Simulation summary

Q: What does DFT-r2SCAN give for LaIn3 in Pm-3m?
A: The mean atomic volume is 27 Å³/atom.

Task: estimate the DFT-r2SCAN result for LaCuSn in P63/mmc.
Answer: mean atomic volume 25 Å³/atom

Task: estimate the DFT-r2SCAN result for SrAcH5 in I4_1md.
Answer: mean atomic volume 14 Å³/atom

Task: estimate the r2SCAN+rVV10 result for CsK2BN2 in I4/mmm.
Answer: mean atomic volume 21 Å³/atom

Q: What does DFT-r2SCAN give for LuSc3N4 in R-3m?
A: The mean atomic volume is 12 Å³/atom.

Task: estimate the r2SCAN+rVV10 result for Cs2(IO3)I in R3m.
Answer: mean atomic volume 30 Å³/atom

Task: estimate the r2SCAN+rVV10 result for thallium magnesium chloride in Pnma.
Answer: mean atomic volume 25 Å³/atom

Q: What does r2SCAN+rVV10 give for Cs3KH4 in I-43m?
A: The mean atomic volume is 25 Å³/atom.

Q: What does DFT-r2SCAN give for SrRuS2 in R-3m?
A: The mean atomic volume is 19 Å³/atom.

Q: What does DFT-r2SCAN give for hexagonal Laves phase ScRu2?
A: The mean atomic volume is 16 Å³/atom.

Task: estimate the DFT-r2SCAN result for SrRh2Ge2 in I4/mmm.
Answer: mean atomic volume 19 Å³/atom

Task: estimate the r2SCAN+rVV10 result for niobium oxytrifluoride in Imm2.
Answer: mean atomic volume 13 Å³/atom

Q: What does r2SCAN+rVV10 give for ordered CsI0.5Br0.5 in Fm-3m?
A: The mean atomic volume is 43 Å³/atom.

Q: What does r2SCAN+rVV10 give for indium arsenate in Cmcm?
A: The mean atomic volume is 13 Å³/atom.

Experimentally, NaSbF4 (P21/c) has a volume of 15.89 Å³/atom (diffraction).
Task: estimate the r2SCAN+rVV10 result for sodium tetrafluoroantimonate in P2_1/c.
Answer: mean atomic volume 15 Å³/atom

Q: What does DFT-r2SCAN give for Ac2BrF5 in P-3m1?
A: The mean atomic volume is 19 Å³/atom.